Calculated properties

According to band alignment in G0W0 (on r2SCAN's bands), a (0001) slab of CdGa2Se2 (cadmium gallium selenide) (R-3m) has an ionisation energy by G0W0 of 5.27 eV, an electron affinity by G0W0 of 4.27 eV, a barrier for holes from GaAs by G0W0 at the most stable face of -0.46 eV, a limiting barrier from GaAs by G0W0 of -0.46 eV and a barrier for electrons from GaAs by G0W0 at the most stable face of -0.10 eV.
According to r2SCAN, a Be_i center in cubic Lu2O3 has a volume that one added Be atom takes up of 12.1 Å³ and a change of the cell's net moment with one Be atom added of 0.00 μB.
Measurements on PdTe (P63/mmc) find a volume of 21.17 Å³/atom (diffraction). At the revTPSS level, kotulskite (PdTe) (P6_3/mmc) shows a volume of 21.1 Å³/atom.
According to HSE06, CuGa3As2Te2 (P-4m2) has a calculated band gap of 0.84 eV.